Calculated properties

compound & symmetry & system & expt. & functional & result \\
\hline
calcium palladium fluoride (CaPdF$_4$) & I4/mcm & - & - & HSE06 & formation energy -2.7 eV per atom \\
cesium thorium molybdenum oxide (Cs$_2$ThMoO$_6$) & Fm$\bar{3}$m & - & - & HSE06 & net spin moment 0.0 μB/atom \\
AgCuMnTe2 & Cc & - & - & r²SCAN & largest local moment 4.22 μ_B; magnetic polarization J 0.00 T; energy change from FM to the most stable non-FM ordering -109 meV per magnetic atom \\
zinc nickel fluoride (ZnNi$_2$F$_9$) & P1 & - & - & r2SCAN+U & largest local moment 0.93 μ_B; magnetic polarization J 0.09 T; energy change from FM to the most stable non-FM ordering 3 meV per magnetic atom \\
strontium silicide (SrSi$_2$) & P$\bar{3}$m1 & - & SrSi2 (P4332): volume = 23.26 Å³/atom (diffraction) & r²SCAN & average volume per atom 23 Å³ per atom \\
SrZnAl intermetallic & P6$_3$/mmc & - & - & r²SCAN & compression modulus 36 GPa \\
barium calcium bromide (Ba$_2$CaBr$_6$) & Fm$\bar{3}$m & - & - & PBE & density 4.35 g/cm³; energy relative to competing phases 203 meV/atom; cohesive energy per atom 3.55 eV per atom \\
lithium manganese fluoride (LiMnF$_4$) & P1 & gap: HSE06, wavelength: 589, thickness: 500 & - & r2SCAN+U with independent particles and HSE06's gap, at 589 nm & refractive index n at 589 nm (below the direct band gap) 1.35; optical birefringence at λ = 589 nm (provided ħω is below the direct bandgap) 0.021 \\
yttrium rhodium boride (YRhB$_2$) & Pnma & spin-unpolarized & - & r²SCAN & average volume per atom 13 Å³ per atom \\
protactinium oxide (PaO$_3$) & R$\bar{3}$m & - & - & r²SCAN & formation energy -2.8 eV per atom \\
EuMg intermetallic & Cmcm & - & - & PBE & G 13 GPa; modulus of elasticity 33 GPa \\
Si$_2$IBr$_4$ & P$\bar{1}$ & - & - & HSE06 & calculated electronic band gap 3.4 eV \\
Ba$_3$GeTc$_2$O$_9$ & P4/mmm & - & - & r²SCAN & net spin moment 0.0 μB/atom \\
TlTaO$_2$I$_2$ & P4/mmm & - & - & r2SCAN+rVV10 & formation energy -1.7 eV per atom \\
lithium copper gallium selenide (LiCuGa$_2$Se$_4$) & I$\bar{4}$ & - & - & r2SCANh & average volume per atom 22 Å³ per atom \\
BaHg(CO$_3$)$_2$ & P2$_1$/c & - & - & r²SCAN & calculated E$_g$^dir 3.66 eV \\
Na2MgF4 & Fd-3m & - & - & r²SCAN & net spin moment 0.0 μB/atom \\
potassium niobium vanadium oxide (KNbV$_2$O$_8$) & Pnma & - & - & r2SCAN+rVV10 & formation energy -2.7 eV per atom \\
strontium copper silicide (SrCuSi) & P6$_3$/mmc & - & - & PBE & average volume per atom 23 Å³ per atom \\
cesium rubidium gold germanide (CsRb$_2$AuGe$_4$) & Pmmn & - & - & r2SCAN+rVV10 & average volume per atom 33 Å³ per atom \\
Sr$_2$MgGe$_2$O$_7$ melilite & - & - & - & r²SCAN & density 4.26 g/cm³; energy relative to competing phases -10 meV/atom; cohesive energy per atom 5.33 eV per atom \\
manganese iron oxide (MnFeO$_3$) & Cc & - & - & r2SCAN+U & formation energy -1.8 eV per atom \\
barium manganese bismuth oxide (Ba$_2$Mn$_2$Bi$_2$O) & P6$_3$/mmc & - & volume = 28.68 Å³/atom (diffraction) & r²SCAN & average volume per atom 29 Å³ per atom \\
indium vanadium rhenium oxide (In$_4$V$_3$ReO$_{14}$) & R$\bar{3}$m & - & - & r2SCAN+U & net spin moment 0.0 μB/atom \\